Calculated properties

We ran DFT-r2SCAN on the (120) surface plane of orthorhombic Ti2MoSi [Ama2] and found that its surface formation energy is 2.14 J/m2.
When Mg2TiAlB8 [Pmmm] is calculated with DFT-r2SCAN, the density ρ is 3.24 g/cm^3, the formation energy with respect to competing phases is 32 meV/atom, the cohesive energy is 5.49 eV atom⁻¹ and the Fermi-level density of states is 0.14 per eV per atom.
We ran AMSET without the carriers' screening of phonons (r²SCAN's bands fitted to HSE06's, with spin-orbit coupling) on monoclinic AgAuSiSe3 [P2_1/c] and found that its AMSET electron drift mobility at T = 600 K is 10 cm² V⁻¹ s⁻¹, its maximum n-type power factor at 600 K (AMSET) is 13.3 μW/(cm K²), its S (AMSET, n_e = 10¹⁹ cm⁻³, T = 600 K) is -473 uV/K, its ZT at optimal n-type doping (T = 600 K, assumed κ_L) is 0.54, its electron mobility μ_e at 600 K along the second-highest-mobility axis (AMSET) is 2 cm² V⁻¹ s⁻¹ and its electron POP scattering rate at 600 K (undoped crystal) is 190.3 per ps.
We ran DFT-r2SCAN on cubic CaSc3CO3 [I4_132] and found that its formation energy per atom is -2.72 eV atom⁻¹.
We ran G0W0 with spin-orbit coupling on MoS2 [R-3m] and found that its calculated bandgap is 1.42 eV.
We ran DFT-r2SCAN on AcAs [Fm-3m] and found that its bulk modulus B_0 is 64 GPa.
When cubic Co3Pt [Pm-3m] is calculated with DFT-r2SCAN, the net spin moment is 1.59 Bohr magnetons per atom.
When the (001) surface of BaCo2Ge2 [I4/mmm] is calculated with DFT-r2SCAN, the surface formation energy is 0.82 J/m2.
We ran DFT-r2SCAN on orthorhombic Cs2TlAs3P4 [Cmc2_1] and found that its high-frequency dielectric constant ε_∞ (r2SCAN) is 6.05.
When monoclinic CaC (calcium monocarbide) [C2/c] is calculated with anisotropic Eliashberg theory in r²SCAN, the r2SCAN superconducting critical temperature from the anisotropic Eliashberg equations is 0.0 K.
We ran r²SCANh on cubic double perovskite barium magnesium tungstate and found that its calculated bandgap is 4.18 eV.
When Ni2GaO4 [Pmma] is calculated with DFT-r2SCAN, the formation energy per atom is -1.47 eV atom⁻¹.
When trigonal LaNb7O19 [P321] is calculated with DFT-HSE06, the calculated bandgap is 3.64 eV.
We ran DFT-r2SCAN on cubic Y6Al2BC [Fm-3m] and found that its net spin moment is 0.00 Bohr magnetons per atom.
When GeTe (R3m) is measured, the shear modulus is 23.4 GPa (ultrasonic pulse-echo time of flight). When GeTe (rhombohedral, R3m) is measured, the Young's modulus is 58.5 GPa (ceramic, 300 K, derived from ultrasonic sound velocities). When rhombohedral GeTe (germanium(II) telluride) [R-3m] is calculated with r²SCAN+rVV10, the elastic shear modulus is 22 GPa and the Young's modulus E is 52 GPa.
We ran r²SCAN+rVV10 on rocksalt magnesium selenide and found that its elastic shear modulus is 48 GPa and its Young's modulus E is 116 GPa.